Simulation summary

MoW<sub>2</sub>TaSe<sub>8</sub> in Pmm2
functional: rev-vdW-DF2
electronic DOS in a window of about ±0.4 eV centered on the Fermi energy: 0.347 states/eV per atom

InGa4AlP6 in P3m1, neutral Ga vacancy (site 1 of 4), 36-atom cell
functional: PBE
mean outward NN displacement Δr around the defect: -0.159 Å
largest atomic shift in the host crystal: 0.464 Å

CoNiGeSi in P21, (100) surface, 9.1 Å film
functional: WC
remark: doubtful: it includes the strain energy of another functional's geometry
surface energy γ: 1.14 J/m²

Na2Pt in P63/mmc
functional: PET-OMat-S (machine-learned potential)
V/N: 21.7 Å^3/atom

Sn<sub>3</sub>Ge<sub>4</sub>Si<sub>2</sub>C in Cm
functional: LAK
remark: doubtful: it includes the strain energy of another functional's geometry
formation enthalpy: 0.33 eV per atom

Zn<sub>5</sub>S<sub>3</sub>Se<sub>2</sub> in C2
functional: PBEsol
formation enthalpy: -0.76 eV per atom

HfVSi in P4/nmm, (100) surface, 9.1 Å film
functional: r2SCAN
work function φ: 4.15 eV

SnSiGe<sub>2</sub> in R3m
functional: PBEsol
electronic DOS in a window of about ±0.4 eV centered on the Fermi energy: 0.069 states/eV per atom

Sn<sub>6</sub>C<sub>5</sub>Ge in P3m1, N-for-C substitution (N<sub>C</sub>) (site 5 of 5), site fraction 1/15
functional: r2SCAN+rVV10
substitution energy: -0.27 eV

Sc2S3 in C2/m, (010) surface, 16.4 Å film
functional: r2SCAN+rVV10
computed E<sub>g</sub>: 1.42 eV
measured: Sc2S3 (Fddd): optical gap = 2.53 eV (at an unstated temperature, by diffuse reflectance, on a powder)

zinc-blende InP, Cd-for-In substitution (Cd<sub>In</sub>), site fraction 1/16
functional: MACE-MPA-0+D3(BJ) (machine-learned potential)
substitution energy: 0.27 eV

Si<sub>3</sub>Ge<sub>3</sub>N<sub>8</sub> in R-3m
functional: PBE
CBM effective mass: 0.33 m_0

CsKO in F-43m, (110) surface, 11.7 Å film
functional: r2SCAN
ionization energy: 2.18 eV

Si<sub>2</sub>SnGe in P-4m2, neutral antisite Ge on the Si sublattice (Ge<sub>Si</sub>), supercell size: 32 atoms
functional: PBE
mean outward NN displacement Δr around the defect: 0.043 Å
largest atomic shift in the host crystal: 0.045 Å

NiSbS in P213, Cu substituting for Ni, 1 in 8
functional: PBE
electronic DOS in a window of about ±0.4 eV centered on the Fermi energy: 0.419 states/eV per atom

Al<sub>3</sub>CuPt(11-20) in P3m1, 6.4 Å thick layer
functional: PBE
average nearest-neighbor distance: 2.502 Å
film thickness t from the outermost nuclear positions: 4.426 Å
closest atom–atom distance: 2.463 Å